Calculated properties

Within PBEsol, Hf2Co12P7 [P-6] (no spin) (remark: doubtful) is found to have a mean density of states in a window of roughly ±0.4 eV centred on EF of 0.834 states/eV per atom.
KLaTi₂O₆ [P4/mmm] (sheared by +3.6% between the [100] and [001] axes) was studied in TPSS, where its electron effective mass m* equals 0.62 m0.
Within LDA, HfZrMoN₃ [P3m1] (biaxially strained by -1.2% in the (0001) plane) is found to have an a of 2.994 Å, a lattice parameter c of 16.36 Å, a ρ of 10.66 g/cm3, a ⟨dNN⟩ of 2.169 Å, a shortest Zr–neighbor distance in the first coordination shell of 2.206 Å and a distance from Zr to its farthest first-shell neighbor of 2.297 Å.
Within PBE, RuCo₂NiSi₈ [R3m] (uniaxially strained by -3% along [11̄00]) is found to have a mean density of states in a window of roughly ±0.4 eV centred on EF of 0.321 states/eV per atom, a strain energy of 5.376 meV per atom and a σ (uniaxial, tension positive) of -4.418 GPa.
Within optB86b-vdW, SiGe₅N₈ [Pm] (sheared by +2.25% between the [010] and [001] axes) (remark: doubtful) is found to have a directionally averaged hole effective mass (harmonic mean) of 7.274 m0.
A sheet of Ge2AsP (+4.5% biaxial strain in its plane) was studied in SevenNet-0 (machine-learned potential), where its strain energy equals 19.31 meV per atom and its average in-plane stress (tensile positive) equals 1.910 N/m.
Within r2SCAN0, Hf₂ZrTiO₈ [Pm] (biaxially strained by -2.4% in the (001) plane) is found to have a calculated band gap Eg of 5.69 eV.
Al₅P₂As₂Sb [I4̄m2] was studied in PBEsol0, where its calculated band gap Eg equals 2.25 eV.
HgZnSe₂ [R3m] was studied in PET-OMat-S (machine-learned potential), where its volume per atom equals 27.1 Å³ per atom.
Within PET-OMAD-S+D3(BJ) (machine-learned potential), 2H-tungsten diselenide (biaxially strained by -3% in the (0001) plane) is found to have a volume per atom of 18.0 Å³ per atom. Measurements on unstrained WSe2 (P63/mmc) find a volume of 20.15 Å³/atom (diffraction).
Na₃Cr₄Co₅O₁₆ [P1] was studied in PBE+U, where its volume per atom equals 10.8 Å³ per atom.
Within LDA, ScCrGa₂ [P4/mmm] (remark: not the ground state) is found to have a net spin moment of 0.61 Bohr magnetons per atom.
Within GFN1-xTB (tight binding), rock-salt TiN [Fm-3m] (-1% uniaxial strain along [110]) is found to have a volume per atom of 9.1 Å³ per atom. In the lab, unstrained TiN (Fm-3m) shows a volume of 9.49 Å³/atom (diffraction).
La2SSe2 [P-6m2] was studied in PBE (remark: without LO-TO splitting), where its highest optical phonon frequency at Γ equals 303 cm-1.
Li₄ClI₃ [P3m1] was studied in PBEsol+D3(BJ), where its directionally averaged hole effective mass (harmonic mean) equals 1.075 m0.
InGa₃N₄ [P3m1] was studied in HSE06@PBE, where its calculated band gap Eg equals 1.85 eV. Experiment gives InGa3N4 (alloy, P63mc) a band gap of 2.55 eV (film, 105 nm, 295 K, optical transmission).
Within PBEsol, scandium aluminate [R3m] is found to have an electron effective mass m* of 1.50 m0.
PbSnSTe [Pmm2] (biaxially strained by +1.5% in the (001) plane) was studied in r2SCAN, where its volume per atom equals 31.9 Å³ per atom.
NbWS4 [Cm] (+1.8% shear strain between [001] and [010]) was studied in rev-vdW-DF2, where its mean density of states in a window of roughly ±0.2 eV centred on EF equals 0.455 states/eV per atom.
Within PBEsol, ReMoO₆ [P6/mmm] is found to have a volume per atom of 14.8 Å³ per atom.
BeMnN₂ [P6₃/mmc] was studied in PBEsol, where its net spin moment equals 0.25 Bohr magnetons per atom.
B₆NP₂As₃ [P3m1] was studied in r2SCAN, where its volume per atom equals 11.8 Å³ per atom.
Within PBE0, HgZnSeTe [R3m] is found to have a calculated band gap Eg of 1.11 eV.
Mg₂Co₅NiB₂ [P4/mbm] was studied in PBE, where its net spin moment equals 0.26 Bohr magnetons per atom.
Within PBEsol, InGe [F4̄3m] (pressurized to 4 GPa) is found to have a volume per atom of 26.4 Å³ per atom.
cubic magnesium stannide was studied in AM05, where its volume per atom equals 25.9 Å³ per atom. Measurements on it find a volume of 25.80 Å³/atom (diffraction).
Within PBE+D3(BJ), orthorhombic zinc silicon nitride [Pna2₁] (uniaxially strained by +0.5% along [100]) is found to have a calculated band gap Eg of 3.38 eV.
Within PBE+D3(BJ), aluminum chloride [C2/m] (biaxially strained by -1.5% in the (001) plane) (remark: without LO-TO splitting) is found to have a highest optical phonon frequency at Γ of 452 cm-1.
Al4P3Sb [Cm] (on the lattice of Ga4P3Sb) was studied in PBEsol, where its ⟨dNN⟩ equals 2.385 Å and its Al-site bond length averaged over the 4 nearest neighbours equals 2.431 Å.
rock-salt europium monoxide (uniaxially strained by -1% along [111]) was studied in PBE+U, where its highest spin magnetic moment among all atomic sites equals 6.846 μB. In experiments on unstrained EuO (rock salt, Fm-3m), the ordered moment is 6.9 μB (for Eu).
Within rigid-ion Morse (force field), Sr₃ZrSn₂O₉ [Cmmm] (biaxially strained by +2% in the (010) plane) is found to have a volume per atom of 14.1 Å³ per atom.
Si2GeSb4 [P21/m] was studied in RPBE (remark: doubtful: it includes the strain energy of another functional's geometry), where its ΔEf equals 0.32 eV per atom.